O₄PbSi (No. 141); r²SCAN; r2SCAN-calculated ε_inf: 4.83
gold scandium oxide (AuScO₂) (No. 166); r²SCAN; r2SCAN-calculated ε_inf: 6.59
Ca4SnSe2S3 (Cmcm); r²SCAN; r2SCAN-calculated ε_inf: 9.19
N₂OZr₂ (No. 73); r²SCAN; r2SCAN-calculated ε_inf: 7.26
NaMoO3F (P21/m); r²SCAN; r2SCAN-calculated ε_inf: 3.21
Ba₃I₂Lu₂O₅ (No. 139); r²SCAN; r2SCAN-calculated ε_inf: 3.95
calcium cadmium arsenide (Ca₂CdAs₂) (No. 36); r²SCAN; r2SCAN-calculated ε_inf: 9.18
Mg3Sc2Al8Te8S10 (R-3m); r²SCAN; r2SCAN-calculated ε_inf: 6.11
sodium magnesium aluminum telluride (NaMgAl₁₃Te₂₀) (No. 1); r²SCAN; r2SCAN-calculated ε_inf: 6.73
Al₃Ga₅O₁₄Si (No. 8); r²SCAN; r2SCAN-calculated ε_inf: 3.35
1T-S₂Zr; r²SCAN; r2SCAN-calculated ε_inf: 7.89; vs experiment: electronic permittivity = 9.23 (CdI2 type, in the basal plane, 298 K, infrared reflectance)
Li2TiGeO5 (P4/nmm); r²SCAN; r2SCAN-calculated ε_inf: 3.52
potassium indium telluride (KInTe₂) (No. 140); r²SCAN; r2SCAN-calculated ε_inf: 6.87
GeS (No. 6); r²SCAN; r2SCAN-calculated ε_inf: 11.63; vs experiment: GeS (Pnma): electronic permittivity = 14.8 (along c)
As₄BF₄O₆Rb (No. 216); r²SCAN; r2SCAN-calculated ε_inf: 2.47
yttrium bismuth scandium oxide (Y₂BiScO₆) (No. 148); r²SCAN; r2SCAN-calculated ε_inf: 4.68